We ran DFT-PBE on L21 TmAu2In and found that its shear modulus is 22 GPa and its Young modulus is 61 GPa.

We ran DFT-r2SCAN on trigonal GdAl2Si2C4 (space group P-3m1, trigonal) and found that its shear modulus is 135 GPa and its Young modulus is 326 GPa.

When PbCrO3 (space group R-3) is calculated with r2SCAN+rVV10, the shear modulus is 31 GPa and the Young modulus is 77 GPa.

When orthorhombic Co2AlSi2 (space group Cmcm, orthorhombic) is calculated with DFT-r2SCAN, the shear modulus is 112 GPa and the Young modulus is 281 GPa.

When orthorhombic ScHfReIr7 (space group Amm2, orthorhombic) is calculated with DFT-r2SCAN, the shear modulus is 151 GPa and the Young modulus is 386 GPa.

We ran r2SCAN+rVV10 on monoclinic Gd2O3 (space group C2/m) and found that its shear modulus is 63 GPa and its Young modulus is 165 GPa. Measurements on it find a shear modulus of 58.8 GPa (polycrystal, room-temperature moduli extrapolated linearly to zero porosity) and a Young's modulus of 157 GPa (powder, sonic resonance).

When cubic Sr2Pb (space group Fm-3m, cubic) is calculated with r2SCAN+rVV10, the shear modulus is 17 GPa and the Young modulus is 41.9 GPa.

When CaHgSn (space group P63mc) is calculated with DFT-r2SCAN, the shear modulus is 30 GPa and the Young modulus is 76 GPa.

When ScZnGa (space group P63/mmc) is calculated with DFT-r2SCAN, the shear modulus is 68.1 GPa and the Young modulus is 163 GPa.

We ran DFT-r2SCAN on cubic CoB (space group P213, cubic) and found that its shear modulus is 119 GPa and its Young modulus is 315 GPa.

We ran DFT-r2SCAN on tetragonal Pd2ZnAl (space group P4/mmm, tetragonal) and found that its shear modulus is 42 GPa and its Young modulus is 115 GPa.

We ran r2SCAN+rVV10 on monoclinic U5O13 (space group P2/m, monoclinic) and found that its shear modulus is 45 GPa and its Young modulus is 119 GPa.

When orthorhombic GdCrO3 is calculated with DFT-PBE, the shear modulus is 89.7 GPa and the Young modulus is 232 GPa.

We ran DFT-r2SCAN on trigonal NaAlO2 (space group P3121, trigonal) and found that its shear modulus is 55.3 GPa and its Young modulus is 135 GPa.

We ran DFT-r2SCAN on E-phase TiNiSi and found that its shear modulus is 115 GPa and its Young modulus is 286 GPa.

When YGeSi (space group Cmcm) is calculated with DFT-r2SCAN, the shear modulus is 53 GPa and the Young modulus is 131 GPa.